First-principles data

| Formula | Symmetry | System | measured | Theory | Mean atomic volume [Å3/atom] |
|---|---|---|---|---|---|
| body-centered cubic ruthenium metal | - | - | Ru (P63/mmc): volume 13.57 Å³/atom (diffraction) | r2SCAN | 13.9 |
| ferroelectric LN | - | +1.5% biaxial strain in the (11-20) plane | unstrained LiNbO3 (R3c): volume 10.63 Å³/atom (293 K, diffraction) | PET-OMat-S (machine-learned potential) | 11.3 |
| CsLiTa$_2$O$_6$ | P4/mmm | - | - | SevenNet-0 (machine-learned potential) | 13.3 |
| InGa$_2$AlSb$_4$ | Cm | at 3 GPa | - | PBE | 29.6 |
| Al$_3$AsSb$_2$ | Imm2 | - | - | PET-MAD-S 1.6 (machine-learned potential) | 27.2 |
| HfTi$_2$C$_3$ | C2/m | -1% uniaxial strain along [100] | - | PBE | 11.0 |
| Pb$_3$CdTe$_4$ | Imma | -2.4% biaxial strain in the (100) plane | - | PBEsol | 30.5 |
| FeCoB$_2$ | Pmc2$_1$ | -1.2% biaxial strain in the (001) plane | - | PBEsol | 7.6 |
| WSSe | P-6m2 | P-6m2 order with 35% unlike pairs | - | PET-OMAD-S+D3(BJ) (machine-learned potential) | 17.6 |
| WMo$_2$Si$_6$ | C222 | -1.6% uniaxial strain along [010] | - | PBEsol | 13.2 |
| Ge$_3$Si$_3$N$_8$ | R3 | -3.6% biaxial strain in the (0001) plane | - | PET-OMAD-S (machine-learned potential) | 9.9 |
| HfO$_2$ (hafnium dioxide) | P4$_2$/nmc | - | HfO2 (P21/c): volume 11.53 Å³/atom (diffraction) | MACE-MPA-0 (machine-learned potential) | 11.3 |
| La2Ni2GaAs | Imm2 | - | - | optB88-vdW | 21.2 |
| K$_4$BiAsO$_5$ | Amm2 | - | - | PBE | 22.6 |
| Ga3AlO6 | Cm | +2.4% uniaxial strain along [100] | - | GFN1-xTB (tight binding) | 11.2 |
| Sn$_4$GeSi$_3$ | R3m | +0.5% biaxial strain in the (0001) plane | - | PBEsol | 27.4 |